First-principles data

chalcopyrite CuGaS₂ (I4̄2d) (r²SCAN-relaxed geometry) was studied in CAM-B3LYP, where its calculated min. direct gap equals 4.89 eV. In the lab, it shows a band gap of 2.5 eV (chalcopyrite, 298 K, direct).

Within B3LYP, Na₃MoO₄Cl (P4/nmm) (r²SCAN-relaxed geometry) is found to have a calculated bandgap energy of 6.2 eV.

NaInO2 (R-3m) was studied in RPBE, where its calculated min. direct gap equals 1.95 eV. When it is measured, the band gap is 3.9 eV (powder).

corundum-type Mg₄Ta₂O₉ (P3̄c1) was studied in HSEsol (remark: without LO-TO splitting), where its highest Γ-point phonon frequency equals 840 cm^-1. Experiment gives it a highest zone-centre phonon of 823 cm⁻¹ (powder, 84 K, Raman scattering).

zircon-type YCrO₄ was studied in DFT (PBE), where its magnetic moment equals 0.2 μ_B/atom.

CuCd(SeO3)2 (P21/c) was studied in DFT-LDA, where its cell volume per atom equals 13 A^3/atom. Experimentally, it has a volume of 14.13 Å³/atom (293 K, diffraction).

MnGeP₂ (I4̄2d) was studied in DFT (r2SCAN), where its μ_spin(Mn) equals 3.91 μ_B.

Within rev-vdW-DF2, LuNi2B2C (I4/mmm) is found to have a modulus of elasticity in shear (isotropic) of 75.7 GPa, an isotropic Young's modulus of 201 GPa, an isotropic Poisson's ratio of 0.329, a C11 of 282 GPa, a C12 of 167 GPa and a C13 of 137 GPa. Experimentally, it has a C11 of 293.9 GPa (77 K, ultrasonic phase method) and a C12 of 163.4 GPa (77 K, ultrasonic phase method).